First-principles data

DFT-r2SCAN gives Co4 Ge4 Hf3 (#71) an average DOS within approximately ±0.4 eV of the Fermi level of 0.624 states/eV per atom, a Voigt–Reuss–Hill shear modulus of 101.3 GPa, a Young's modulus (Voigt–Reuss–Hill average) of 256.7 GPa, a ν_H of 0.267, a speed of sound (longitudinal, polycrystalline) of 5.367 km/s and a polycrystalline shear wave velocity of 3.026 km/s. MS-PBEl gives Zr3Co4Ge4 (Immm) an average DOS within approximately ±0.4 eV of the Fermi level of 0.658 states/eV per atom. BLYP predicts that Fe1 Mo2 Pt9 (#123) (on the lattice of Cr2FePt9) (remark: doubtful) has an average DOS within approximately ±0.4 eV of the Fermi level of 1.076 states/eV per atom, a spin polarisation of the electronic states near the Fermi level of -34.83 % and a maximum atom-resolved spin moment of 3.099 μ_B. vdW-DF2 predicts that ordered Cu₂Zn₀.₅Hg₀.₅SnSe₂Te₂ (#38) has an average DOS within approximately ±0.4 eV of the Fermi level of 0.203 states/eV per atom. r2SCAN+rVV10 predicts that Pt2 S8 Sn1 V1 (#156) has an average DOS within approximately ±0.4 eV of the Fermi level of 0.267 states/eV per atom, a spin polarisation of the electronic states near the Fermi level of 68.49 % and a maximum atom-resolved spin moment of 1.389 μ_B. DFT (LDA) predicts that Nb2Sn3S2Se8 (P3m1) has an average DOS within approximately ±0.4 eV of the Fermi level of 0.334 states/eV per atom. DFT-r2SCAN predicts that ordered GaSbP₁.₂₅As₀.₇₅ (#25) has an average DOS within approximately ±0.4 eV of the Fermi level of 0.281 states/eV per atom. DFT-PBEsol gives Al4 Ni1 Pt2 Rh1 (#44) (on the lattice of RhNiCu2Al4) an average DOS within approximately ±0.4 eV of the Fermi level of 0.406 states/eV per atom. HSE12s predicts that MnPd4Cu (P-1) has an average DOS within approximately ±0.4 eV of the Fermi level of 0.316 states/eV per atom and a maximum atom-resolved spin moment of 4.531 μ_B. BEEF-vdW gives Fe3 Ni7 Pd1 Pt1 (#47) an average DOS within approximately ±0.4 eV of the Fermi level of 0.942 states/eV per atom, a spin polarisation of the electronic states near the Fermi level of -64.27 % and a maximum atom-resolved spin moment of 2.984 μ_B. DFT-r2SCAN predicts that Al8 Cu3 Ni1 Ru4 (#38) (+1% biaxial strain in the (010) plane) has an average DOS within approximately ±0.4 eV of the Fermi level of 0.320 states/eV per atom, a total energy per atom referenced to zero strain of 2.381 meV per atom and a ⟨σ_∥⟩ (tension positive) of 3.002 GPa. DFT-PBEsol gives Ge4 Ni4 Pt3 (#156) (+2.4% uniaxial strain along [0001]) an average DOS within approximately ±0.4 eV of the Fermi level of 0.451 states/eV per atom, a total energy per atom referenced to zero strain of 1.938 meV per atom and a σ_uniaxial (tensile > 0) of 1.966 GPa. DFT-r2SCAN gives Co6 Ge2 Sc3 U1 (#156) (+3% biaxial strain in the (0001) plane) an average DOS within approximately ±0.4 eV of the Fermi level of 0.894 states/eV per atom, a total energy per atom referenced to zero strain of 20.19 meV per atom and a ⟨σ_∥⟩ (tension positive) of 7.246 GPa. AM05 predicts that Au6 Sn5 (#15) has an average DOS within approximately ±0.4 eV of the Fermi level of 0.363 states/eV per atom. DFT-r2SCAN gives Hg6 S2 Se1 Te3 (#47) an average DOS within approximately ±0.4 eV of the Fermi level of 0.421 states/eV per atom. DFT-PBEsol predicts that Au1 Ca1 In4 Ir1 Sr1 (#1) (+1% biaxial strain in the (001) plane) has an average DOS within approximately ±0.4 eV of the Fermi level of 0.471 states/eV per atom, a total energy per atom referenced to zero strain of 1.339 meV per atom and a ⟨σ_∥⟩ (tension positive) of 0.899 GPa. DFT-HSE06 gives Cu8 In2 Pb1 Sb4 Sn1 (#65) (on the lattice of Au8In2SnPbSb4) an average DOS within approximately ±0.4 eV of the Fermi level of 0.455 states/eV per atom. HISS gives MnIr3 (I4/mmm) (spins parallel) an average DOS within approximately ±0.4 eV of the Fermi level of 0.430 states/eV per atom, a spin polarisation of the electronic states near the Fermi level of 18.25 % and a maximum atom-resolved spin moment of 4.205 μ_B. OFR2 predicts that C6 Si3 Ti2 V1 (#156) (+2% uniaxial strain along [11-20]) has an average DOS within approximately ±0.4 eV of the Fermi level of 0.296 states/eV per atom, a total energy per atom referenced to zero strain of 3.911 meV per atom and a σ_uniaxial (tensile > 0) of 5.676 GPa. rMS-RPBEl gives Ge5Si10C (P3m1) an average DOS within approximately ±0.4 eV of the Fermi level of 0.054 states/eV per atom. r2SCAN-L gives Fe1 Ga1 Mn1 W1 (#93) (at 5 GPa) an average DOS within approximately ±0.4 eV of the Fermi level of 0.489 states/eV per atom. r2SCAN+D3(BJ)-ATM gives S8 Sn1 Ta2 Ti1 (#10) (on the lattice of TiTa2VS8) an average DOS within approximately ±0.4 eV of the Fermi level of 0.371 states/eV per atom. HISS gives WMoRuCo5 (P1) an average DOS within approximately ±0.4 eV of the Fermi level of 0.358 states/eV per atom. DFT-PBEsol gives cadmium nitride (#12) (on the lattice of Ca3N2) an average DOS within approximately ±0.4 eV of the Fermi level of 0.201 states/eV per atom. vdW-DF2 predicts that Al1 Ga1 In1 Te4 (#82) has an average DOS within approximately ±0.4 eV of the Fermi level of 0.261 states/eV per atom. r2SCAN+rVV10 predicts that NbInF3 (Pm-3m) (on the lattice of VInF3) (remark: doubtful: a missing or small moment may come from starting with too little spin, or none) has an average DOS within approximately ±0.4 eV of the Fermi level of 1.018 states/eV per atom. DFT-HSE06 gives Mg3 Mo1 N3 (#63) an average DOS within approximately ±0.4 eV of the Fermi level of 0.071 states/eV per atom. DFT (LDA) predicts that ordered Zr₀.₂₅Ti₁.₇₅N (#38) (+2.4% uniaxial strain along [100]) has an average DOS within approximately ±0.4 eV of the Fermi level of 0.563 states/eV per atom. DFT-r2SCAN predicts that MnPd11 (Immm) (no spin) has an average DOS within approximately ±0.4 eV of the Fermi level of 1.602 states/eV per atom. r2SCAN+rVV10 gives Mo2 Se8 Sn1 V1 (#156) an average DOS within approximately ±0.4 eV of the Fermi level of 0.531 states/eV per atom, a spin polarisation of the electronic states near the Fermi level of 26.93 % and a maximum atom-resolved spin moment of 1.446 μ_B. DFT-r2SCAN gives ferberite (FeWO4) (P2/c) an average DOS within approximately ±0.4 eV of the Fermi level of 0.407 states/eV per atom, a spin polarisation of the electronic states near the Fermi level of -99.36 % and a maximum atom-resolved spin moment of 3.706 μ_B. Measurements on FeWO4 (P2/c) find an ordered moment of 4.75 μB (for Fe, at 30 K, by neutron diffraction, on a powder). DFT-PBEsol predicts that Ag1 In1 O1 (#67) (at 2.5 GPa) has an average DOS within approximately ±0.4 eV of the Fermi level of 0.130 states/eV per atom.